First-principles data

wurtzite cadmium(II) telluride (P6_3mc) was studied in PBE+rVV10L, where its isotropic shear modulus μ (Hill approximation) equals 12.09 GPa, its isotropic Young's modulus in the Voigt–Reuss–Hill (VRH) scheme equals 32.78 GPa, its single-crystal elastic constant C11 equals 54.64 GPa, its single-crystal elastic constant C12 equals 31.86 GPa and its single-crystal elastic constant C13 equals 25.65 GPa. In the lab, CdTe (F-43m) shows a shear modulus of 13.9 GPa (polycrystal) and a Young's modulus of 38.4 GPa.
Re2Pt2SnSb (R3m) was studied in PBEsol (remark: doubtful), where its cell parameter along the c axis equals 20.51 Å.
CoFe (R-3m) was studied in PBE, where its net spin moment equals 2.07 μ_B/atom. Experiment gives CoFe (ordered CsCl type, Pm-3m) a saturation moment per atom of 2.5 μB (298 K, atomically ordered, approximate value).
Within PBE, Cs2CdS2O6 (R-3m) (at 3 GPa) is found to have a theoretical lowest direct bandgap of 3.309 eV.
Zr3N2O3 (Cmcm) (ε_[001] = +0.5%, uniaxial) was studied in PBEsol, where its E(ε) − E(0) equals 0.256 meV atom⁻¹ and its uniaxial stress (+ tensile, − compressive) equals 1.249 GPa.
NaSb (P2_1/c) (ε_[100] = -3%, uniaxial) was studied in PBE, where its maximum distance from Sb to its first-shell neighbors equals 3.387 Å and its average transverse strain equals 1.011 %.
Within PBE+D3(BJ), Mg3Cd2Zn3S8 (Cmm2) (on the lattice of Mg3Cd2Zn3Se8) is found to have a conduction-band effective mass of 0.18 m_0.
PbSiO4 (C222_1) was studied in PBE, where its enthalpy of formation equals -1.67 eV/atom.
Within PBE, La2YAlO6 (Pm) is found to have an avg. NN distance at the Al site (5 neighbors) of 1.933 Å.
ordered Cd0.5Zn0.5O (P3m1) (in the MgZnO2 lattice) was studied in r²SCAN+rVV10, where its lowest ω_opt(Γ) (< 0 if imaginary) equals -25.18 cm⁻¹.
BaGe2P2 (I4/mmm) was studied in PET-MAD-S 1.6 (machine-learned potential), where its single-crystal elastic constant C44 equals 0.93 GPa.
Within PET-MAD-S 1.6 (machine-learned potential), ordered Sn0.5Ge0.5O2 (Cmmm) (under biaxial strain of +1% in the (001) plane) is found to have an E(ε) − E(0) of 2.357 meV atom⁻¹ and a mean biaxial stress (tension positive) of 3.469 GPa.
ordered Ta0.5Nb0.5As0.5P0.5 (Cm) was studied in SevenNet-l3i5 (machine-learned potential), where its lowest ω_opt(Γ) (< 0 if imaginary) equals 87.33 cm⁻¹.
cubic perovskite CsCdF3 (Pm-3m) was studied in r²SCAN, where its theoretical lowest direct bandgap equals 5.260 eV.
Within PET-OMAD-S (machine-learned potential), ScCu2GaO4 (P312) is found to have a volume per atom of 11.7 A^3/atom.
Within PBEsol, argentic oxide (P4_2/mmc) (under biaxial strain of -0.75% in the (001) plane) is found to have a volume per atom of 14.2 A^3/atom. In the lab, unstrained AgO (C2/c) shows a volume of 13.33 Å³/atom (diffraction).
Sn7ZnO8 (Pmm2) (-1.5% biaxial strain parallel to (001), zero out-of-plane strain) was studied in LDA, where its conduction-band effective mass equals 0.39 m_0.
Within rev-vdW-DF2, ordered Sn0.75Ge0.25O (C2/m) (under an applied pressure of 1.5 GPa) is found to have a maximum distance from Ge to its first-shell neighbors of 1.932 Å and a relative volume change of -5.236 %.
Within PET-OMAD-S (machine-learned potential), SbPbS2 (P6_3/mmc) is found to have a volume per atom of 26.2 A^3/atom.
Within PBE, YSc2N3 (P-3m1) (ε_[0001] = -2%, uniaxial) is found to have a lattice constant a of 3.304 Å, a cell parameter along the c axis of 7.890 Å, a ρ_calc of 4.917 g/cm^3, an average nearest-neighbor distance ⟨d_NN⟩ of 2.302 Å, a distance from yttrium to the closest atom in its first coordination shell of 2.378 Å and a maximum distance from Y to its first-shell neighbors of 2.378 Å.
zirconium(IV) telluride (P-3m1) (under biaxial strain of +1.5% in the (0001) plane) was studied in PBE+D3(BJ), where its lattice constant a equals 3.934 Å, its cell parameter along the c axis equals 6.493 Å, its ρ_calc equals 6.612 g/cm^3, its average nearest-neighbor distance ⟨d_NN⟩ equals 2.896 Å, its distance from tellurium to the closest atom in its first coordination shell equals 2.896 Å and its maximum distance from Te to its first-shell neighbors equals 2.896 Å. In the lab, unstrained ZrTe2 (P-3m1) shows a = 3.945, c = 6.624 Å and a density of 6.38 g/cm³.
Within MACE-MPA-0 (machine-learned potential), HfNbTi2O8 (Pmmm) (under biaxial strain of -2.4% in the (001) plane) is found to have a volume per atom of 11.3 A^3/atom.
zinc-blende InP (F-43m) (+3.6% shear strain between [110] and [001]) was studied in Vashishta (force field), where its lowest ω_opt(Γ) (< 0 if imaginary) equals 315.8 cm⁻¹.
Mo4S3Te5 (Cm) (-1.5% uniaxial strain along [100]) was studied in r²SCAN+rVV10, where its lattice constant a equals 27.54 Å, its lattice parameter b equals 3.399 Å, its cell parameter along the c axis equals 5.877 Å, its ρ_calc equals 6.894 g/cm^3, its average nearest-neighbor distance ⟨d_NN⟩ equals 2.590 Å and its distance from molybdenum to the closest atom in its first coordination shell equals 2.422 Å.
Rb2GeSe3 (C2/m) (ε_[001] = -1.6%, uniaxial) was studied in PBEsol, where its volume per atom equals 33.3 A^3/atom. In experiments on unstrained Rb2GeSe3 (C2/m), the volume is 33.99 Å³/atom (diffraction).
tetragonal barium metatitanate (P4mm) was studied in PBE, where its enthalpy of formation equals -3.07 eV/atom. When it is measured, the formation enthalpy is -1641 kJ/mol (tetragonal).
HfNb2CN2 (P3m1) (+1.5% biaxial strain in the (0001) plane) was studied in PBE, where its theoretical band gap equals 0.00 eV.
Within r²SCAN, TiAlAs (Fdd2) is found to have a maximum distance from Ti to its first-shell neighbors of 2.899 Å.
Within PBEsol, Ti4TaC5 (I4/mmm) is found to have a DOS within ~0.2 eV of E_F of 0.218 states/eV per atom.
Within revPBE, SrPbTi2O6 (I-42m) is found to have a theoretical lowest direct bandgap of 2.066 eV.
Within PBEsol, cubic lanthanum sesquioxide (Ia-3) (under biaxial strain of +2.4% in the (111) plane) is found to have a lowest ω_opt(Γ) (< 0 if imaginary) of 76.49 cm⁻¹, a direction-averaged optical dielectric constant of 4.318, a mean long-wavelength refractive index of 2.078 and a Δn (n_e − n_o) of 0.017. Measurements on unstrained La2O3 (P-3m1) find an electronic permittivity of 4 (from refractive index squared). Measurements on unstrained La2O3 (phase not stated) find a refractive index of 1.88 (at 525 nm, approximate, for 500-550 nm).
Within SCAN, ordered Hf0.75Ti0.25O2 (P2/m) is found to have a volume per atom of 11.8 A^3/atom.